Simulation summary

GaGe14VO32 (space group Cm, #8) was studied in r²SCAN+rVV10, where its average volume per atom equals 9.3 Å3/atom. ThOCl (space group R-3m, #166) was studied in r²SCAN+rVV10, where its average volume per atom equals 21.9 Å3/atom. LuInF6 (space group R-3, #148) was studied in r²SCAN+rVV10, where its average volume per atom equals 14.9 Å3/atom. Within r2SCAN, L12 UIr3 is found to have an average volume per atom of 16.4 Å3/atom. When it is measured, the volume is 16.45 Å³/atom (diffraction). Within r2SCAN, Rh3PbGe2 (space group P21/c, #14) is found to have an average volume per atom of 16.8 Å3/atom. Within r2SCAN, UGaSi (space group Imma) is found to have an average volume per atom of 20.1 Å3/atom. Within r2SCAN, LiScSb (space group F-43m, #216) is found to have an average volume per atom of 20.5 Å3/atom. pyrite-type platinum dibismuthide was studied in r²SCAN+rVV10, where its average volume per atom equals 25.4 Å3/atom. When it is measured, the volume is 25.08 Å³/atom (diffraction). WMoB2 (space group I41md, #109) was studied in r2SCAN, where its average volume per atom equals 10.3 Å3/atom. Th2Ge (space group I4/mcm, #140) was studied in PBE, where its average volume per atom equals 27.9 Å3/atom. Gd2Ru2Al (space group C2/c, #15) was studied in r2SCAN, where its average volume per atom equals 20.5 Å3/atom. Nd2NiPbSb (space group Pmm2, #25) was studied in PBE, where its average volume per atom equals 27.7 Å3/atom. Within r2SCAN, RbLiLa2O4 (space group R3m, #160) is found to have an average volume per atom of 17.8 Å3/atom. Within r²SCAN+rVV10, RhTeCl (space group Pmmn, #59) is found to have an average volume per atom of 23.2 Å3/atom. Within r2SCAN, Sr3Be4N4Te (space group P4/nbm, #125) is found to have an average volume per atom of 15.1 Å3/atom. BaNd2CuO5 (space group P4/mbm) was studied in r2SCAN, where its average volume per atom equals 14.6 Å3/atom. In experiments on it, the volume is 14.49 Å³/atom (diffraction).